Simulation summary

At the MACE-MPA-0 (machine-learned potential) level, In2CTe (space group R3m, rhombohedral) ((0001) in-plane biaxial strain of -2%) (remark: without LO-TO splitting) shows a top zone-centre optical mode of 454 cm-1. According to PBEsol, Sn2Ge2SSe3 (space group R-3m, rhombohedral) ((0001) in-plane biaxial strain of +2.4%) has an a-axis lattice constant of 4.110 Å, a length of lattice vector c of 38.78 Å, a calculated density of 5.721 g/cc, a mean nearest-neighbor separation of 2.848 Å, a shortest Se–X distance (X in the first shell) of 2.827 Å and a longest Se bond length in the first coordination shell of 2.961 Å. At the LDA level, potassium nitride (space group P63/mmc, hexagonal) shows a mean atomic volume of 23.0 Å³ per atom. Experiment gives K3N (P63/mcm) a volume of 49.98 Å³/atom (diffraction). According to PBEsol, a 2D sheet of HfZrSe4 (hafnium zirconium selenide) (isotropic in-plane strain of +2%) has a CBM depth below vacuum of 5.12 eV. According to PET-OMat-S (machine-learned potential), Ti2GaAl (space group Cmmm) (-0.75% uniaxial strain along [010]) has a strain energy of 0.319 meV atom⁻¹ and an applied uniaxial stress (σ > 0 for tension) of -0.822 GPa. According to PBE, AlBN2 (space group P3m1, trigonal) has a wavenumber of the lowest-lying optical phonon at the Brillouin zone centre (negative if imaginary) of 304.8 cm-1 and an average high-frequency dielectric constant of 4.904. According to MACE-MPA-0+D3(BJ) (machine-learned potential), 1T-SnSe2 (space group P-3m1) (+2% biaxial strain in the (0001) plane) (remark: without LO-TO splitting) has a top zone-centre optical mode of 204 cm-1. At the SevenNet-l3i5 (machine-learned potential) level, Ir2PtCoSi4 (iridium platinum cobalt silicide) (space group Pm, monoclinic) shows a formation energy per atom of -0.64 eV atom⁻¹. According to PBEsol, Hf2SnGeO8 (space group Immm, orthorhombic) ((100) in-plane biaxial strain of -0.5%) has a strain energy of 0.655 meV atom⁻¹ and a mean in-plane stress σ_∥ (positive = tensile) of -1.829 GPa. At the PBEsol level, rhombohedral BaTiO3 (space group R3m) shows a mean atomic volume of 12.9 Å³ per atom. In experiments on it, the volume is 12.83 Å³/atom (diffraction). According to MACE-MPA-0 (machine-learned potential), In6P5As (space group Cm) (remark: without LO-TO splitting) has a top zone-centre optical mode of 406 cm-1. According to PBEsol, CsNaMnF6 (cesium sodium manganese fluoride) (space group F-43m, cubic) (remark: doubtful) has a hole eff. mass (directional harmonic avg.) of 8.001 mₑ. According to SCAN, TiTaN2 (titanium tantalum nitride) (space group P-6m2, hexagonal) (pressure: 8 GPa) has a D(E) averaged from about 0.2 eV below to about 0.2 eV above E_F of 0.409 states/eV per atom and an average v_F of 4.058 10⁵ m/s. According to PBEsol, W2Mo2Ge3Si5 (space group Pm, monoclinic) has an a-axis lattice constant of 4.585 Å, a unit cell dimension b of 4.578 Å, a length of lattice vector c of 7.935 Å, a calculated density of 9.152 g/cc, a mean nearest-neighbor separation of 2.597 Å and an angle β between the conventional lattice vectors a and c of 90.14 deg. At the HSE06@PBE level, CuPt-ordered Ga2PAs (space group R3m) (+1.5% uniaxial strain along [11-20], other dimensions held) shows a theoretical direct band gap of 1.347 eV. In experiments on GaP0.5As0.5 (alloy, F-43m), the smallest direct gap is 2.04 eV (polycrystal, 1e+17 carriers per cm³, 300 K, electroreflectance). According to PBE, ScCu2AlO4 (scandium copper aluminum oxide) (space group P2/m, monoclinic) has a formation energy per atom of -2.18 eV atom⁻¹.